Computed values

According to r2SCAN+SOC, gamma-brass Au₉In₄ (+3% biaxial strain parallel to (001), zero out-of-plane strain) has a density of states within about 0.4 eV of the Fermi level of 0.250 states/eV per atom.
At the DFT (PBEsol) level, cubic Co₂LiSi (Fm-3m, No. 225) (in the unit cell of Co₂FeSi) shows an elastic constant C44 of 110.0 GPa, a largest spin moment on one atom of 0.000 μB, a Poisson's ratio (Hill average) of 0.197, a longitudinal speed of sound in a polycrystal of 6.684 km/s, a transverse speed of sound in a polycrystal of 4.106 km/s and an elastic Debye temperature of 612.7 K.
At the PET-OMat-S (machine-learned potential) level, monoclinic Ca₄Pd₃PtZn₂ (C2, No. 5) shows a formation energy of -0.74 eV per atom.
According to DFT (r2SCAN), monoclinic Ag₂In₂STe₃ (C2, No. 5) (at a pressure of 1.5 GPa) has a volume of 30.4 Å³ per atom.
According to hybrid DFT (HSE06), tetragonal C₃Hf₃N₂V₂ (I4/mmm, No. 139) has a calculated band gap of 0.00 eV.
At the DFT (PBEsol) level, Mg4SnSiO8 (P3m1) (+1% uniaxial strain along [1-100]) shows a hole mass (harmonic mean over directions) of 3.394 m_e, an energy relative to the unstrained cell of 0.211 meV/atom and a uniaxial stress, positive in tension of 0.637 GPa.
At the MACE-MPA-0 (machine-learned potential) level, trigonal Be₃SeTe₅Zn₃ (P3m1, No. 156) shows a bulk modulus of 56 GPa.
At the DFT (r2SCAN) level, hexagonal BaCF₂MnO₃ (P6₃/m, No. 176) (spin-unpolarized) (remark: doubtful) shows a lattice constant c of 9.895 Å. Experiment gives BaCF2MnO3 (P63/m) a = 4.912, c = 9.919 Å (diffraction).
At the PBEsol+DMFT level, L12 InNi₃ ([001], [110] shear strain component = +1.5%) shows a calculated band gap of 0.00 eV. When unstrained InNi3 (P63/mmc) is measured, the band gap is 0 eV (a metal, no gap).
At the DFT (PBEsol) level, trigonal Al₂Co₂Si (P-3m1, No. 164) shows a density of states within about 0.2 eV of the Fermi level of 0.610 states/eV per atom, a shear modulus (Hill average) of 100.3 GPa, a Young's modulus (Hill average) of 252.0 GPa, an elastic constant C11 of 302.5 GPa, an elastic constant C12 of 136.7 GPa and an elastic constant C13 of 91.08 GPa.
At the DFT (PBEsol) level, tetragonal Ga₃HgIr₄ (P4/mmm, No. 123) shows a volume of 14.6 Å³ per atom.
At the PET-OMat-S (machine-learned potential) level, tetragonal Cd₅Cu₄Mn (P4/mmm, No. 123) shows a formation energy of 0.10 eV per atom.
According to DFT (r2SCAN), orthorhombic AlInNi₂ (Pmma, No. 51) has a longest distance from Al to its first shell of neighbours of 2.945 Å.
At the BLYP level, orthorhombic Al₄NiRu₃ (Cmmm, No. 65) shows a density of states within about 0.2 eV of the Fermi level of 0.492 states/eV per atom.
According to DFT (r2SCAN), orthorhombic Al₂Ni₈P (Immm, No. 71) (uniaxial [100] strain of +2.4%, laterally clamped) has a mean distance to the nearest neighbour of 2.304 Å, a shortest distance from P to its first shell of neighbours of 2.126 Å and a longest distance from P to its first shell of neighbours of 2.409 Å.
At the DFT (r2SCAN) level, V5Al4 (I4/mmm) (+1% biaxial strain in the (110) plane) shows a volume of 14.3 Å³ per atom.
According to rMS-RPBEl, orthorhombic CSe₂ (carbon diselenide) (Pbcn, No. 60) has a hole mass (harmonic mean over directions) of 1.043 m_e.
According to DFT (PBEsol), CdHg2ZnTe4 (I-4) (+1.6% biaxial strain in the (001) plane) has a volume of 33.0 Å³ per atom.
At the HLE17 level, hexagonal BP (boron monophosphide) (P6₃/mmc, No. 194) (+1.5% biaxial strain parallel to (0001), zero out-of-plane strain) (remark: doubtful) shows an electron effective mass of 0.35 electron masses. In experiments on unstrained BP (zincblende, F-43m), the electron mass is 0.67 m_e (300 K).
At the GLLB-SC level, monoclinic N (elemental nitrogen) (C2/m, No. 12) (remark: doubtful: the differences between the cells may be largely numerical noise or rounding) shows an electron effective mass of 2.50 electron masses.
At the OFR2 level, C8H14O6Te2 (P-1) (remark: doubtful: it includes the strain energy of another functional's geometry) shows a formation energy of -0.40 eV per atom.
According to DFT (r2SCAN), cubic Ba₂IrO₆ (Fm-3m, No. 225) (+4.5% biaxial strain parallel to (110), zero out-of-plane strain) has a calculated band gap of 0.00 eV.
According to bond-order (force field), Cd3Zn2Te5 (Cm) (remark: without LO-TO splitting) has a highest zone-center phonon of 233 cm⁻¹.
According to PET-OMat-S (machine-learned potential), monoclinic Al₃CoCu₂LiNbSc (Pm, No. 6) has a formation energy of -0.27 eV per atom.